Calculated properties

We ran HSE on Sc2MnSe4 (space group No. 227) and found that its calculated widest DOS gap near the Fermi level EF is 1.449 eV, its calculated HOMO-LUMO energy gap ΔEHL is 1.449 eV and its largest local spin magnetic moment μ_spin is 4.471 Bohr magnetons. In the lab, Sc2MnSe4 (Fd-3m) shows an ordered moment of 3.57 μB (for Mn, 1.25 K, neutron powder diffraction). When a neutral vacancy on the S sublattice (V_S) in MgGeCS (space group No. 25) (calculated in a cell of 32 atoms) is calculated with r²SCAN, the calculated widest DOS gap near the Fermi level EF is 0.902 eV and the calculated HOMO-LUMO energy gap ΔEHL is 0.902 eV. We ran HSE on a neutral Te vacancy in a sheet of WSeTe (36-atom cell) and found that its calculated widest DOS gap near the Fermi level EF is 1.614 eV and its calculated HOMO-LUMO energy gap ΔEHL is 1.614 eV. We ran WC on Au substituting for Cd in cubic perovskite CsCdBr3 (space group Pm-3m) (25% Au) (remark: doubtful: the moment doesn't fit the electron count, so bands are partly filled on this k-mesh) and found that its calculated widest DOS gap near the Fermi level EF is 0.363 eV and its calculated HOMO-LUMO energy gap ΔEHL is 0.000 eV. In experiments on undoped CsCdBr3 (P63/mmc), the optical gap is 4.1 eV (experimental value quoted from earlier work). We ran PBE0 on B2AsSb (space group No. 160) and found that its calculated widest DOS gap near the Fermi level EF is 2.099 eV and its calculated HOMO-LUMO energy gap ΔEHL is 2.099 eV. We ran GGA-PBEsol on a neutral C vacancy in a sheet of GeC (32-atom cell) and found that its calculated widest DOS gap near the Fermi level EF is 0.483 eV and its calculated HOMO-LUMO energy gap ΔEHL is 0.465 eV. When a Mg-for-In substitution (Mg_In) (next to 1 As and 3 P) in In6P5As (space group No. 21) (1 out of 12) is calculated with GGA-PBE, the calculated widest DOS gap near the Fermi level EF is 0.423 eV and the calculated HOMO-LUMO energy gap ΔEHL is 0.000 eV. We ran HSE06@PBE on a neutral vacancy on the S sublattice (V_S) (site 1 of 4) in SnGe3S4 (space group No. 6) (calculated in a cell of 32 atoms) and found that its calculated widest DOS gap near the Fermi level EF is 1.176 eV and its calculated HOMO-LUMO energy gap ΔEHL is 1.176 eV. In the lab, Ge0.75Sn0.25S (Pnma) shows a band gap of 1.4 eV (nanostructure, diffuse reflectance). When InGaSSe (space group No. 187) is calculated with PBE0, the calculated widest DOS gap near the Fermi level EF is 2.228 eV and the calculated HOMO-LUMO energy gap ΔEHL is 2.228 eV. We ran HSE06@PBE on PbZnSeTe (space group No. 160) and found that its calculated widest DOS gap near the Fermi level EF is 0.979 eV and its calculated HOMO-LUMO energy gap ΔEHL is 0.979 eV. When SiPBr (space group No. 46) is calculated with PBE+D4, the calculated widest DOS gap near the Fermi level EF is 0.947 eV and the calculated HOMO-LUMO energy gap ΔEHL is 0.947 eV. We ran GGA-PBE on Mg6SeTe5 (space group P3m1) and found that its calculated widest DOS gap near the Fermi level EF is 2.009 eV and its calculated HOMO-LUMO energy gap ΔEHL is 2.009 eV.